Calculated properties

MoWSe4 in P-6m2 | r²SCAN+D3(BJ) | calculated band gap: 1.02 eV; vs experiment: Mo0.5W0.5Se2 (monolayer, P63/mmc): optical gap 1.57 eV (monolayer, 300 K, photoluminescence)